1. RhTa (space group P4/nmm): vdW-DF3-opt1 (remark: without LO-TO splitting) top optical phonon 199 cm⁻¹
2. Co3MnHf2 (space group R-3m): DFT (r2SCAN) (remark: doubtful; without LO-TO splitting) top optical phonon 342 cm⁻¹
3. BaHSI (space group P63mc): DFT (PBEsol) (remark: without LO-TO splitting) top optical phonon 2595 cm⁻¹
4. ZnRb2S2 (space group Ibam): PET-OMAD-S (machine-learned potential) (remark: without LO-TO splitting) top optical phonon 297 cm⁻¹
5. Ni4PtFe3 (space group C2/m): PET-OMat-S (machine-learned potential) (remark: without LO-TO splitting) top optical phonon 263 cm⁻¹
6. CoPtMo (space group Cmmm): SevenNet-l3i5 (machine-learned potential) (remark: without LO-TO splitting) top optical phonon 217 cm⁻¹
7. Co3MnTe2Se2 (space group Cmm2): DFT (r2SCAN) (remark: doubtful; without LO-TO splitting) top optical phonon 252 cm⁻¹
8. SnCu4Ag (space group F-43m): DFT (r2SCAN) (remark: without LO-TO splitting) top optical phonon 310 cm⁻¹
9. LiBrF6 (space group R-3m): AM05 (remark: without LO-TO splitting) top optical phonon 570 cm⁻¹
10. Sn4NiAuPd4 (space group Pm): DFT (PBEsol) (remark: without LO-TO splitting) top optical phonon 238 cm⁻¹
11. IrCu2Mn3Si6 (space group C2/m): hybrid DFT (HSE06) (remark: without LO-TO splitting) top optical phonon 371 cm⁻¹
12. BaCa3S4 (space group P4/mmm): DFT (r2SCAN) (remark: without LO-TO splitting) top optical phonon 295 cm⁻¹
13. ZrAg3S4 (space group P-43m): PET-OMat-S (machine-learned potential) (remark: without LO-TO splitting) top optical phonon 368 cm⁻¹
14. VTi4Se8 (space group C2/m): PET-OMat-S (machine-learned potential) (remark: without LO-TO splitting) top optical phonon 311 cm⁻¹
15. NiPdCo2Pt4 (space group Amm2): PET-OMat-S (machine-learned potential) (remark: without LO-TO splitting) top optical phonon 223 cm⁻¹
16. NbTlBa2O6 (space group R-3): MACE-MPA-0 (machine-learned potential) (remark: without LO-TO splitting) top optical phonon 688 cm⁻¹
17. PtPd7Mo (space group Imm2): EAM (force field) (remark: without LO-TO splitting) top optical phonon 191 cm⁻¹
18. PtPd3CoMo5 (space group Pmm2): EAM (force field) (remark: without LO-TO splitting) top optical phonon 201 cm⁻¹
19. Mg5Se4Te (space group I4/m): PET-OMAD-S+D3(BJ) (machine-learned potential) (remark: without LO-TO splitting) top optical phonon 299 cm⁻¹
20. C10H7Sb3 (space group P-1), at 1.5 GPa: rVV10 (remark: without LO-TO splitting) top optical phonon 3095 cm⁻¹
21. Zn2CaO3 (space group I-4m2): rigid-ion Morse (force field) (remark: without LO-TO splitting) top optical phonon 611 cm⁻¹
22. YIG (space group Ia-3d): DFT (PBEsol) (remark: doubtful; without LO-TO splitting) top optical phonon 663 cm⁻¹ [expt.: highest zone-centre phonon = 739 cm⁻¹ (single crystal, polarised Raman scattering)]
23. Zr4Mo3 (space group I4/mmm): PET-OMat-S (machine-learned potential) (remark: without LO-TO splitting) top optical phonon 242 cm⁻¹
24. Ga6Zr (space group Fm-3m): PET-MAD-S 1.6 (machine-learned potential) (remark: without LO-TO splitting) top optical phonon 240 cm⁻¹
25. Zn4Hg3Se3Te4 (space group R3m): PET-OMAD-S (machine-learned potential) (remark: without LO-TO splitting) top optical phonon 215 cm⁻¹
26. C4HAs5 (space group P21/c): rVV10 (remark: without LO-TO splitting) top optical phonon 3006 cm⁻¹
27. Y5N3O3 (space group Pmm2): SevenNet-l3i5 (machine-learned potential) (remark: without LO-TO splitting) top optical phonon 695 cm⁻¹
28. Ti5AgCo4 (space group P4/mmm): PET-OMat-S (machine-learned potential) (remark: without LO-TO splitting) top optical phonon 302 cm⁻¹
29. AlInSbAs (space group Pmm2): MACE-MPA-0 (machine-learned potential) (remark: without LO-TO splitting) top optical phonon 299 cm⁻¹
30. In5Au3Ag3Sn (space group P3m1): PET-OMat-S (machine-learned potential) (remark: without LO-TO splitting) top optical phonon 174 cm⁻¹
31. AlAgPdHf (space group F-43m): hybrid DFT (HSE06) (remark: without LO-TO splitting) top optical phonon 222 cm⁻¹
32. FeIr2Ga3 (space group P4/mmm): DFT (r2SCAN) (remark: without LO-TO splitting) top optical phonon 273 cm⁻¹